At the r2SCAN+rVV10 level, Cs2NaVCl6 (space group Fm-3m) shows a calculated least direct gap of 0.97 eV. Measurements on it find a band gap of 2.64 eV (optical absorption).